Calculated properties

We ran LDA (VWN) on orthorhombic Ag$_{3}$Li$_{3}$Sn$_{2}$ (Pmm2, orthorhombic) (+2% equibiaxial strain in (001)) and found that its DOS within ~0.2 eV of E$_{F}$ is 0.251 states/eV per atom.

When Mg2Pb (Fm-3m) (at 8 GPa) is calculated with MS2, the DOS within ~0.2 eV of E$_{F}$ is 0.078 states/eV per atom.

We ran PBEsol on Co (Fm-3m) and found that its DOS within ~0.2 eV of E$_{F}$ is 1.145 states/eV per atom, its Fermi-surface average of v$_{F}$ is 3.726 10⁵ m/s, its spin polarization near the Fermi level is -73.60 %, its G$_{VRH}$ is 116.0 GPa, its modulus of elasticity (Hill average) is 300.0 GPa and its elastic modulus C$_{11}$ is 333.7 GPa. As measured, it has a Young's modulus of 199.7 GPa (β (fcc), 298 K) and a C11 of 225 GPa (298 K). As measured, Co (P63/mmc) has a shear modulus of 75 GPa.

We ran PBEsol on AlB2-type tantalum diboride (P6/mmm, hexagonal) (strained +3.38% in shear between [11$\bar{2}$0] and [1$\bar{1}$00]) and found that its DOS within ~0.2 eV of E$_{F}$ is 0.341 states/eV per atom and its Fermi-surface average of v$_{F}$ is 8.517 10⁵ m/s.

We ran r²SCAN+rVV10 on orthorhombic CoCuRhTa (Pmmm, orthorhombic) (at 7.5 gigapascals) and found that its DOS within ~0.2 eV of E$_{F}$ is 0.169 states/eV per atom and its Fermi-surface average of v$_{F}$ is 4.975 10⁵ m/s.

We ran PBEsol on orthorhombic Ag$_{3}$Sn and found that its DOS within ~0.2 eV of E$_{F}$ is 0.276 states/eV per atom.

We ran rSCAN on hexagonal MoN$_{2}$W (P6$_{3}$/mmc, hexagonal) and found that its DOS within ~0.2 eV of E$_{F}$ is 0.330 states/eV per atom.

We ran PBE on monoclinic C$_{4}$NbTa$_{2}$Ti (P2/m, monoclinic) (uniaxial strain ε = -0.8% along [010]) and found that its DOS within ~0.2 eV of E$_{F}$ is 0.321 states/eV per atom, its strain energy per atom is 1.179 meV/atom and its uniaxial stress (tension positive) is -4.179 GPa.